DFT results

CaGa2P2 in P63/mmc, hexagonal; DFT (PBE); lowest zone-centre optic mode frequency (negative when imaginary) 55.58 1/cm
Pb2SnTiO6 in P4mm, tetragonal; DFT (PBE); orientationally averaged effective hole mass (harmonic average) 0.696 m_0; Hill shear modulus 29.70 GPa; aggregate Young's modulus Y (VRH) 78.15 GPa; elastic tensor component C11 175.0 GPa; elastic tensor component C12 92.20 GPa
4H-SiC in P63mc, started as P63mc (form 1); SevenNet-l3i5+D3(BJ) (machine-learned potential); formation energy per atom -0.3 eV per atom [lab value: formation enthalpy -0.345 eV/atom (4H)]
Sr2IrNiO6 in I4/m, tetragonal, external pressure of 16 GPa; optB88-vdW; net magnetic moment μ 0.4 μB/atom
c-boron monoarsenide; PBE0@PBE; theoretical band gap Eg 2.4 eV [lab value: band gap 1.82 eV (zincblende)]
Fe3Co2Ni in P-3m1, trigonal; DFT (PBEsol); N(E) within ~0.2 eV of EF 1.202 states/eV per atom; electron spin polarization in an energy window around EF -74.73 %; maximum atom-resolved spin moment 2.731 μB
Ga6Al2NP7 in Pm, monoclinic, under biaxial strain of -1.6% in the (100) plane; MACE-MPA-0+D3(BJ) (machine-learned potential); energy relative to the unstrained structure 4.969 meV per atom; average in-plane stress (tensile positive) -2.650 GPa
ordered Cd0.5Zn0.5Se0.5Te0.5 in I-4m2, tetragonal; PBE+D3 (remark: doubtful: it includes the strain energy of another functional's geometry); formation energy per atom -0.5 eV per atom
Zr4HfN5 in R-3m; r2SCAN meta-GGA; theoretical density 8.520 g/cc; mean nearest-neighbour distance 2.273 Å; lattice constant a 3.232 Å; lattice parameter c 39.64 Å; ⟨d⟩ from the Hf site to its 6 NNs 2.246 Å
cubic double perovskite barium yttrium niobate; PET-OMAD-S (machine-learned potential); polycrystalline longitudinal sound velocity 6.279 km s⁻¹; speed of sound (shear waves, polycrystal) 3.544 km s⁻¹; θD^el 476.9 K
ruthenium mononitride (RuN) in P-62m, hexagonal, in the TaN lattice; DFT (PBEsol); net magnetic moment μ 0.2 μB/atom
gallium mononitride (GaN) in P63/mmc, hexagonal; DFT (PBEsol); theoretical density 7.220 g/cc; mean nearest-neighbour distance 2.128 Å; lattice constant a 2.970 Å; lattice parameter c 5.043 Å; shortest distance between gallium and a neighbouring atom 2.128 Å [lab value: GaN (P63mc): density 6.1 g/cm³ (298 K)]
KBe2BO3F2 in R32, rhombohedral, external pressure of 15 GPa; r2SCAN meta-GGA; orientationally averaged effective hole mass (harmonic average) 2.535 m_0
zinc-blende ZnS, under biaxial strain of +1% in the (111) plane; Stillinger-Weber (force field) (remark: without LO-TO splitting); highest phonon wavenumber at q = 0 (without LO–TO splitting) 470 1/cm [lab value: unstrained ZnS (F-43m): highest zone-centre phonon 278 cm⁻¹ (at 16 K, by Raman scattering)]
AlB5N6 in Amm2, orthorhombic; PET-OMat-S+D3(BJ) (machine-learned potential); mean atomic volume 9 A^3/atom
TiGe in P63/mmc, hexagonal; AM05; N(E) within ~0.2 eV of EF 0.490 states/eV per atom; mean Fermi velocity ⟨vF⟩ 3.231 10⁵ m/s